| Crystal | Symmetry | Case | Theory | Remark | Result | measured |
|---|---|---|---|---|---|---|
| B₅P₃AsSb | R3m | - | r²SCAN | without LO-TO splitting | top optical phonon 794 cm-1 | - |
| LiHSe (lithium hydrogen selenide) | Cc | -0.8% uniaxial strain along [001] | PBEsol | - | calculated band gap 2.6 eV | - |
| CaPtP | P63/mmc | - | PBEsol | - | bulk modulus 101 GPa | - |
| Ga₂ZrGe | P4/mmm | - | HSE06 | - | density of states within about 0.2 eV of the Fermi level 0.365 states/eV per atom; shear modulus (Hill average) 32.48 GPa; Young's modulus (Hill average) 88.26 GPa; elastic constant C11 141.3 GPa; elastic constant C12 79.77 GPa; elastic constant C13 94.10 GPa | - |
| Pb₆S₅Te | C2/m | - | HSE06 | doubtful: it includes the strain energy of another functional's geometry | energy of formation -0.5 eV/atom | - |
| ordered TaTiGe₀.₅Si₀.₅ | P4mm | - | r²SCAN | - | volume 16 Å³/atom | - |
| TiSb₂O₆F₂ | P-3 | - | SevenNet-l3i5+D3(BJ) (machine-learned potential) | without LO-TO splitting | top optical phonon 817 cm-1 | - |
| ZrRb₂Cl₂Br₄ | C2/m | on the lattice of Rb2TiCl2Br4 | r²SCAN | - | calculated band gap 3.2 eV | - |
| Ti₂HfS₆ | P-31m | - | HSE06+D3(BJ) | without LO-TO splitting | top optical phonon 386 cm-1 | - |
| GaNiPt₂ | P4/mmm | - | PBEsol | - | energy of formation -0.4 eV/atom | - |
| Cd₃BeS₂Se₂ | R3m | - | r²SCAN | - | static permittivity 10 | - |
| Cu₃Hg₂ | C2/m | - | HISS | - | volume 16 Å³/atom | - |
| Zr2ZnIn | I4/mmm | - | PBEsol | - | elastic Debye temperature 297.4 K | - |
| SnTi₃ | I4/mmm | - | PBEsol+DMFT | - | largest lasting moment of a d shell in the paramagnet 0.363 μB; largest instantaneous moment of a d shell 1.697 μB; mass enhancement of the quasiparticles 1.313 | - |
| AuYSrSe₃ | Cmcm | - | PBEsol | - | volume 24 Å³/atom | - |
| Cd3ZnS3Te | P3m1 | -1.5% biaxial strain in the (0001) plane | BEEF-vdW | without LO-TO splitting | top optical phonon 304 cm-1 | - |
| TlSbTe₂ (thallium antimony telluride) | R3m | - | PET-OMat-S (machine-learned potential) | - | energy of formation -0.2 eV/atom | - |
| Sn2CSi5 | P-42m | - | LDA | - | energy of formation 0.4 eV/atom | - |
| MgSc3Ru2 | P4/mmm | - | PBEsol+DMFT | - | largest lasting moment of a d shell in the paramagnet 0.049 μB; largest instantaneous moment of a d shell 1.430 μB; mass enhancement of the quasiparticles 1.028 | - |
| ordered GaP₀.₆As₀.₄ | R3m | - | r²SCAN | - | calculated smallest direct gap 1.597 eV | GaP0.6As0.4 (alloy, F-43m): smallest direct gap = 2.16 eV (polycrystal, 1e+17 carriers per cm³, 300 K, electroreflectance) |
| ZnLi₃ | P4/mmm | - | HSE12 | doubtful: it relaxed to a cell whose proportions differ from the given one's by over 8% | calculated band gap 0.0 eV | - |
| MnIn | P6/mmm | - | HSE06 | - | net moment 2.0 μB/atom | - |
| MgTe | F-43m | - | PBEsol | - | volume 33 Å³/atom | MgTe (P63mc): volume = 33.00 Å³/atom (diffraction) |
| α-Ta2C | P-3m1 | -0.8% biaxial strain in the (11-20) plane | r²SCAN+SOC | - | volume 14 Å³/atom | unstrained Ta2C (P-3m1): volume = 13.77 Å³/atom (293 K, diffraction) |
| PbZrO₄ | I4₁/a | - | HSE06 | doubtful: it includes the strain energy of another functional's geometry | energy of formation -2.2 eV/atom | - |
| AlCuTi | P6₃/mmc | - | PBEsol | - | resistivity times mean free path, ρλ (in the basal plane) 21.50 10⁻¹⁶ Ω m²; resistivity times mean free path, ρλ (along c) 4.063 10⁻¹⁶ Ω m²; Poisson's ratio (Hill average) 0.270; longitudinal speed of sound in a polycrystal 6.524 km/s; transverse speed of sound in a polycrystal 3.664 km/s; elastic Debye temperature 500.0 K | - |
| CaCu2SiS4 | I-42m | - | HSE06 | - | energy of formation -1.0 eV/atom | - |
| TaGeSi | C2/m | - | PBEsol | - | electron-phonon coupling constant λ 0.271; electrons' mean free path at 300 K 13.66 nm | - |
| CaSrSeTe | R3m | - | PET-MAD-S 1.6 (machine-learned potential) | - | energy of formation -2.2 eV/atom | - |
| Sn₆STe₅ | P-3m1 | -1.5% biaxial strain in the (10-10) plane | r²SCAN+SOC | - | energy relative to the unstrained cell 3.327 meV/atom; mean in-plane stress, positive in tension -1.167 GPa | - |
| MgTi2Pt3 | P4/mmm | - | SOGGA | - | volume 15 Å³/atom | - |
| ordered Mg₀.₈Zn₀.₂O | I4/mmm | at 9 GPa | r²SCAN | - | volume 9 Å³/atom | - |